Task: estimate the vdW-DF-C09 result for K$_{2}$NaLiSSe (Pmm2) (under biaxial strain of +1% in the (100) plane).
Answer: mean atomic volume 25 Å³ per atom

Q: What does MGGAC give for Au$_{2}$GeSTe$_{2}$ (P3m1) (keeping the In$_{2}$GeSTe$_{2}$ lattice) (remark: doubtful: a control may not isolate what it is meant to, or may not be quite as described)?
A: The electronic DOS in a window of about ±0.2 eV centered on the Fermi energy is 0.511 states/eV per atom.

Q: What does MACE-MPA-0 (machine-learned potential) give for YRu$_{2}$Ge$_{2}$ (I4/mmm) (remark: without LO-TO splitting)?
A: The highest phonon wavenumber at q = 0 (without LO–TO splitting) is 268 cm-1.

Q: What does r2SCAN meta-GGA give for K$_{2}$ThCu$_{2}$S$_{4}$ (C2/m) (under an applied pressure of 4.5 GPa)?
A: The mean atomic volume is 21 Å³ per atom.

Q: What does HSE06 hybrid DFT give for tin(II) selenide (SnSe) (I4/m)?
A: The computed band gap is 1.1 eV.
When SnSe (Pnma) is measured, the band gap is 0.9 eV (indirect).

Task: estimate the DD-r2SCANH result for Hg$_{2}$Zn$_{4}$S$_{3}$Se$_{3}$ (P3m1) (+2% uniaxial strain parallel to [0001]).
Answer: computed band gap 1.7 eV

Q: What does AM05 give for BaRhCl$_{6}$ (R$\bar{3}$m)?
A: The net spin moment is 0.1 μB per atom.

Q: What does GGA-PBEsol give for tristrontium aluminate (Sr$_{3}$Al$_{2}$O$_{6}$) (I4/mmm)?
A: The ΔE$_{f}$ is -3.0 eV per atom.
In experiments on Sr3Al2O6 (Pa-3), the formation enthalpy is -3544.7 kJ/mol (298 K).

Task: estimate the DFT-LDA result for Pb$_{2}$Cd$_{2}$S$_{3}$Te (R3m).
Answer: computed E$_{g}$ (direct) 1.009 eV

Q: What does rVV10 give for Hf$_{2}$SnS$_{3}$Te$_{3}$ (P3m1)?
A: The ΔE$_{f}$ is -0.9 eV per atom.

Q: What does PET-OMAD-S (machine-learned potential) give for HgCd$_{2}$S$_{2}$Se (R3m)?
A: The ΔE$_{f}$ is -0.5 eV per atom.

Q: What does HSE06 hybrid DFT give for Ba3MgN2O (P4/mmm)?
A: The elastic tensor component C$_{13}$ is 46.69 GPa, the elastic tensor component C$_{33}$ is 117.3 GPa, the elastic tensor component C$_{44}$ is 18.69 GPa, the Poisson's ratio (Voigt–Reuss–Hill average) is 0.314, the polycrystalline longitudinal sound velocity is 4.307 km/s and the polycrystalline transverse sound velocity is 2.243 km/s.

Q: What does RPA@PBEsol give for Mn$_{2}$FeSi (F$\bar{4}$3m) (remark: not the ground state; doubtful: it includes the strain energy of another functional's geometry)?
A: The ΔE$_{f}$ is -0.3 eV per atom.

Task: estimate the LAK result for CsScGeBr$_{3}$Cl$_{3}$ (P1).
Answer: computed band gap 3.3 eV

Q: What does GGA-PBEsol give for MgHfFe$_{4}$ (F$\bar{4}$3m)?
A: The mean atomic volume is 13 Å³ per atom.

Q: What does r2SCAN meta-GGA give for Rb$_{2}$Ca$_{2}$SbBi (P4mm) (-3% uniaxial strain parallel to [100])?
A: The mean atomic volume is 41 Å³ per atom.

Q: What does v2-sregTM give for tetragonal Fe2B (I4/mcm) (at 4 GPa)?
A: The electronic DOS in a window of about ±0.2 eV centered on the Fermi energy is 0.595 states/eV per atom, the degree of spin polarisation around E$_{F}$ is -15.82 % and the highest spin magnetic moment among all atomic sites is 2.114 μ_B.
Experiment gives Fe2B (tetragonal CuAl2-type, I4/mcm) at ambient pressure an ordered moment of 1.9 μB (for Fe).

Q: What does GGA-PBEsol give for Ga$_{7}$P$_{6}$As (R3m)?
A: The directionally averaged hole effective mass (harmonic mean) is 0.226 m0, the Voigt–Reuss–Hill shear modulus is 51.54 GPa, the VRH-averaged elastic modulus E is 128.0 GPa, the elastic tensor component C$_{11}$ is 160.0 GPa and the elastic tensor component C$_{12}$ is 48.58 GPa.

Task: estimate the r2SCAN meta-GGA result for CdGaAlSTe$_{2}$Se (P1) (remark: doubtful).
Answer: directionally averaged hole effective mass (harmonic mean) 0.373 m0

Task: estimate the r2SCAN meta-GGA result for potassium azide (KN$_{3}$) (R$\bar{3}$m).
Answer: CBM effective mass 1.05 m0

Q: What does DFT-LDA give for Rb$_{3}$Ag$_{2}$I$_{5}$ (Immm)?
A: The mean atomic volume is 34 Å³ per atom.

Task: estimate the GGA-PBEsol result for CaPd$_{2}$Zn$_{2}$ (I4/mmm).
Answer: K$_{0}$ 86 GPa

Task: estimate the HSE06 hybrid DFT result for Ba$_{2}$TaSnO$_{6}$ (P4/mmm) (+0.75% uniaxial strain parallel to [110]).
Answer: lowest optical-branch frequency at the BZ center (negative for an imaginary mode) 60.65 cm-1

Task: estimate the GGA-PBEsol result for EuSrSb$_{2}$As$_{2}$ (Pm).
Answer: density 6.637 g/cm^3, mean nearest-neighbour (NN) spacing 2.897 Å, cell parameter a 4.348 Å, lattice parameter b 4.230 Å, length of lattice vector c 8.861 Å and lattice parameter β (conventional cell) 103.7 °